When γ-H<sub>2</sub>CdO<sub>2</sub> (+1% equibiaxial strain in (001)) is calculated with SevenNet-l3i5 (machine-learned potential), the energy relative to the unstrained cell is 0.423 meV/atom and the mean in-plane stress, positive in tension is 0.641 GPa. We ran PBEsol on Ta<sub>2</sub>SiC (P6<sub>3</sub>/mmc, No. 194) and found that its bulk modulus is 238 GPa. We ran vdW-DF-cx on Sr<sub>2</sub>Ru<sub>4</sub>GaGeAs<sub>2</sub> (Amm2, No. 38) and found that its volume is 19 Å³/atom. We ran SCAN+rVV10 on YAl<sub>3</sub>O<sub>6</sub> (R3, No. 146) and found that its volume is 10 Å³/atom. When ScCu4Au (F-43m) is calculated with HSE06, the calculated band gap is 0.0 eV. We ran HSE06 on LaYRu<sub>2</sub>Ge<sub>2</sub>Si<sub>4</sub> (Amm2, No. 38) and found that its formation energy is -0.8 eV/atom. We ran r2SCAN+D3(BJ) on PtNiTe<sub>4</sub> (C2/m, No. 12) and found that its density of states within about 0.2 eV of the Fermi level is 0.469 states/eV per atom. When ordered Al<sub>0.25</sub>In<sub>0.25</sub>Ga<sub>0.5</sub>As<sub>0.75</sub>Sb<sub>0.25</sub> (Amm2, No. 38) is calculated with WC, the formation energy is -0.2 eV/atom. When Ga2AlN2As (Cm) is calculated with r2SCAN, the volume is 14 Å³/atom. We ran MS-B86bl on PtB<sub>3</sub> (P-6m2, No. 187) and found that its density of states within about 0.2 eV of the Fermi level is 0.286 states/eV per atom and its mean Fermi velocity is 6.090 10⁵ m/s. When iridium monoboride (IrB) (Pnma, No. 62) is calculated with MACE-MPA-0 (machine-learned potential), the volume is 11 Å³/atom. We ran r2SCAN+rVV10 on Ir<sub>3</sub>P<sub>3</sub>I<sub>5</sub>Cl (P31m, No. 157) (remark: doubtful: it includes the strain energy of another functional's geometry) and found that its formation energy is -0.5 eV/atom. We ran LDA on strontium orthogermanate (Sr<sub>2</sub>GeO<sub>4</sub>) (Ama2, No. 40) and found that its calculated smallest direct gap is 3.172 eV. When MnRuAl (P4/nmm, No. 129) is calculated with PET-OMat-S (machine-learned potential), the elastic constant C44 is 172.3 GPa, the Poisson's ratio (Hill average) is 0.272, the longitudinal speed of sound in a polycrystal is 6.617 km/s, the transverse speed of sound in a polycrystal is 3.702 km/s and the elastic Debye temperature is 527.1 K. When AlLa<sub>2</sub>Y (P4/mmm, No. 123) is calculated with PET-OMAD-S (machine-learned potential) (remark: doubtful: it relaxed to a cell whose proportions differ from the given one's by over 8%), the lowest optical phonon at the zone centre (negative if imaginary) is -57.45 cm⁻¹. When ScHf<sub>5</sub> (P-62m, No. 189) is calculated with PBEsol, the formation energy is 0.0 eV/atom. We ran r2SCAN on zircon-type hafnium(IV) silicate (external pressure of 15 GPa) and found that its volume is 10 Å³/atom. Measurements on HfSiO4 (I41/amd) at ambient pressure find a volume of 10.73 Å³/atom (diffraction). We ran r2SCAN on LiNbOsPb (F-43m, No. 216) and found that its hole mass (harmonic mean over directions) is 0.476 m_e. When La3FeSn (P4mm) is calculated with r2SCAN, the lattice constant a is 5.274 Å, the lattice constant c is 5.188 Å and the density is 6.803 g/cm³. We ran PET-OMat-S (machine-learned potential) on TaPt (P4/nmm, No. 129) (+1.5% equibiaxial strain in (100)) and found that its energy relative to the unstrained cell is 4.371 meV/atom and its mean in-plane stress, positive in tension is 2.766 GPa. We ran r2SCAN on VMg<sub>3</sub>Se<sub>4</sub> (P-43m, No. 215) (remark: doubtful: the run may have ended in a false, metastable or unconverged electronic or spin state) and found that its lowest optical phonon at the zone centre (negative if imaginary) is -555.7 cm⁻¹. We ran r2SCAN on ordered Mg<sub>0.2</sub>Cd<sub>0.2</sub>Hg<sub>0.6</sub>Te (R3m, No. 160) and found that its calculated band gap is 0.2 eV. When Ca<sub>6</sub>ZrSe<sub>8</sub> (Fm-3m, No. 225) is calculated with DD-r2SCANH, the calculated band gap is 3.2 eV. When ordered ZnS<sub>0.6</sub>Se<sub>0.2</sub>Te<sub>0.2</sub> (R3m, No. 160) is calculated with r2SCAN+D3(BJ)-ATM, the hole mass (harmonic mean over directions) is 0.319 m_e. We ran PBEsol on Li<sub>2</sub>AgBiF<sub>6</sub> (R3, No. 146) (remark: doubtful) and found that its hole mass (harmonic mean over directions) is 6.506 m_e. When orthorhombic CuGeO3 (Pmma) is calculated with TPSSh (remark: not the ground state), the net magnetic moment is 0.2 μB/atom. We ran PET-OMat-S (machine-learned potential) on Mg4SeTe3 (Pm) and found that its formation energy is -1.0 eV/atom. We ran LDA on ScCuPb (F-43m) and found that its density of states within about 0.2 eV of the Fermi level is 0.166 states/eV per atom and its mean Fermi velocity is 4.073 10⁵ m/s. When Nb<sub>3</sub>C<sub>2</sub>As (P6<sub>3</sub>/mmc, No. 194) is calculated with PET-OMat-S (machine-learned potential), the shear modulus (Hill average) is 118.5 GPa, the Young's modulus (Hill average) is 301.2 GPa, the elastic constant C11 is 346.9 GPa, the elastic constant C12 is 121.1 GPa, the elastic constant C13 is 174.4 GPa and the elastic constant C33 is 349.3 GPa. When LaZrN<sub>2</sub> (R-3m, No. 166) is calculated with MACE-MPA-0 (machine-learned potential), the elastic constant C44 is 112.2 GPa, the Poisson's ratio (Hill average) is 0.246, the longitudinal speed of sound in a polycrystal is 6.809 km/s, the transverse speed of sound in a polycrystal is 3.953 km/s and the elastic Debye temperature is 533.0 K. We ran PBE0 on Al1 In1 O6 W1 (P312, no. 149) (+2% (10-10) biaxial strain) and found that its calculated smallest direct gap is 4.558 eV. We ran HSE12s on CrCo<sub>3</sub>Ni (Cm, No. 8) (remark: doubtful: it relaxed to a cell whose proportions differ from the given one's by over 8%) and found that its net magnetic moment is 2.4 μB/atom.